CdS₃SeZn₃ [Pmm2] by revPBE0 -> computed Eg^dir 3.329 eV
Ag₆AsO₈P [R3] by hybrid DFT (HSE06) (remark: doubtful) -> computed Eg^dir 1.637 eV
S [Pnnm], +0.8% biaxial strain in the (010) plane by HSE06+D3(BJ) -> computed Eg^dir 3.392 eV
LiAgC2 [P-6m2], +3% biaxial strain in the (0001) plane, other dimensions held by DFT (LDA) -> computed Eg^dir 2.345 eV
C14H24Ge2 [C2/m] by HISS -> computed Eg^dir 6.180 eV, reciprocal of the direction-averaged inverse hole effective mass 2.852 m_e
inverse perovskite GeOSr₃ [Pnma] by MN12-SX -> computed Eg^dir 0.810 eV, median optical transition energy E_med 2.791 eV
Cl₂Hg₇O₃ [Pbcm], -1% equibiaxial strain in (001) by DFT (r2SCAN) -> computed Eg^dir 1.281 eV
Na4AuI5 [R-3m] by TASK -> computed Eg^dir 2.404 eV
Cu₄GeSe₆SiTe₂Zn₂ [Pm], strained +1.8% in shear between [010] and [100] by hybrid DFT (HSE06) -> computed Eg^dir 0.892 eV, strain energy 0.784 meV per atom, σ_shear 0.599 GPa
BaSrZr2O6 [R3m], at 15 GPa by hybrid DFT (HSE06) (remark: doubtful: the cell's symmetry or starting geometry may have kept it from a lower structure) -> computed Eg^dir 5.001 eV
Cl₆CsGeSb [P312] by evGW0@PBEsol -> computed Eg^dir 5.010 eV
Bi₂Ca₂SeSr₂ [I4/mmm], under 4 GPa by hybrid DFT (HSE06) -> computed Eg^dir 1.199 eV, median optical transition energy E_med 3.312 eV
oxygen [Cmcm], input structure in space group P1̄ by HSE06+D3(BJ) (remark: doubtful: it relaxed to a cell whose proportions differ from the given one's by over 8%) -> computed Eg^dir 2.340 eV
AsCaNa [F4̄3m], fixed NaCaP cell by DFT (PBEsol) -> computed Eg^dir 1.880 eV
AlGaN2 [P3m1], +2.4% uniaxial strain along [11-20], other dimensions held by vdW-DF2 -> computed Eg^dir 2.348 eV
CaO₄Y₂ [Fd3̄m] by DFT (PBEsol) -> computed Eg^dir 4.277 eV
AgPSeTe [R3m] by hybrid DFT (HSE06) -> computed Eg^dir 0.329 eV, reciprocal of the direction-averaged inverse hole effective mass 0.060 m_e
I₈Pd₄SeTe₃ [Cm] by HSE06+D3(BJ) -> computed Eg^dir 0.740 eV
Mg5S2SeTe2 [Cm] by BLYP+D3(BJ) -> computed Eg^dir 2.465 eV
AsNa₆PS₈ [Pm], +2% uniaxial strain parallel to [001] by DFT (PBEsol) -> computed Eg^dir 2.137 eV
LiNbO3-type lithium tantalate, strained +3.38% in shear between [0001] and [112̄0] by DFT (LDA) -> computed Eg^dir 3.720 eV; vs experiment: unstrained LiTaO3 (R3c): smallest direct gap 4.9 eV (298 K)
C₂I₄O₂Pt₂ [C2/c], under 4 GPa by HSE06+D3(BJ) -> computed Eg^dir 2.288 eV, reciprocal of the direction-averaged inverse hole effective mass 1.341 m_e
Al₂As₃In [Imm2], +1% uniaxial strain parallel to [001] by HSE06@PBE -> computed Eg^dir 1.764 eV
Ag₂Bi₂Ca₂S₃Se₃ [Pm] by TASK -> computed Eg^dir 2.181 eV
HI3 [P21/m] by sX-LDA -> computed Eg^dir 1.367 eV
SrCu6F8 [R-3], +1.5% biaxial strain in the (0001) plane by evGW0@r2SCAN -> computed Eg^dir 1.991 eV
Ag₂HgS₃SiTe [Cm], -2% equibiaxial strain in (010) by hybrid DFT (HSE06) -> computed Eg^dir 1.437 eV, strain energy 5.588 meV per atom, avg. in-plane stress (+ = tension) -1.747 GPa
CdZnSe2 [P3m1] by GW (G0W0@PBE) -> computed Eg^dir 1.577 eV; vs experiment: CdZnSe2 (alloy, F-43m): band gap 2.1 eV (experimental value quoted from Adachi's 2009 compilation)
NaH3NBr [P21] by OFR2 -> computed Eg^dir 4.286 eV
CdHgSeTe [Pmn2₁], fixed HgZnSeTe cell by MGGAC -> computed Eg^dir 1.067 eV
F₆HgN₆Zn₂ [C2/m] by DD-RSH-CAM -> computed Eg^dir 9.343 eV
Cd6S5Te [R3], +0.5% uniaxial strain along [1-100] by hybrid DFT (HSE06) -> computed Eg^dir 1.885 eV, reciprocal of the direction-averaged inverse hole effective mass 0.406 m_e, strain energy 0.068 meV per atom, uniaxial tensile stress (negative in compression) 0.246 GPa